Computed values

Task: estimate the PBEsol result for Pb3SnSe4 (R3m, rhombohedral).
Answer: E_form -0.5 eV/atom

Task: estimate the SevenNet-0 (machine-learned potential) result for CsCl-type LiAg (Pm-3m).
Answer: E_form -0.2 eV/atom

Task: estimate the MACE-MPA-0 (machine-learned potential) result for GaAlB4N6 (Pm, monoclinic) (2 + 2 superlattice).
Answer: E_form -0.8 eV/atom

Q: What does SevenNet-l3i5 (machine-learned potential) give for CoNiB2 (Amm2)?
A: The E_form is -0.3 eV/atom.

Task: estimate the PBE result for Zr3O (P6322) (remark: doubtful: it includes the strain energy of another functional's geometry).
Answer: E_form -1.4 eV/atom

Q: What does PBEsol give for PtK2SeS (Pmmm, orthorhombic) (1 + 1 superlattice) (remark: doubtful: it includes the strain energy of another functional's geometry)?
A: The E_form is -0.9 eV/atom.

Q: What does r2SCAN+rVV10 give for a free-standing 2D crystal of WSSe (remark: doubtful: it includes the strain energy of another functional's geometry)?
A: The E_form is -0.7 eV/atom.

Q: What does PBEsol give for calcite-type InBO3 (R-3c)?
A: The E_form is -2.1 eV/atom.

Task: estimate the PBEsol result for RuBiO3 (R3c, rhombohedral) (remark: doubtful: it includes the strain energy of another functional's geometry).
Answer: E_form -1.0 eV/atom

Task: estimate the PBE result for TaAs2 (I4/mmm, tetragonal).
Answer: E_form -0.2 eV/atom

Task: estimate the PBEsol result for NbTaNa2O6 (R3, rhombohedral) (remark: doubtful: it includes the strain energy of another functional's geometry).
Answer: E_form -2.6 eV/atom

Task: estimate the SevenNet-0 (machine-learned potential) result for paraelectric NbLiO3.
Answer: E_form -2.5 eV/atom
When NbLiO3 (rhombohedral, R3c) is measured, the formation enthalpy is -1342 kJ/mol (powder, 298 K, oxide melt solution calorimetry with thermochemical cycle).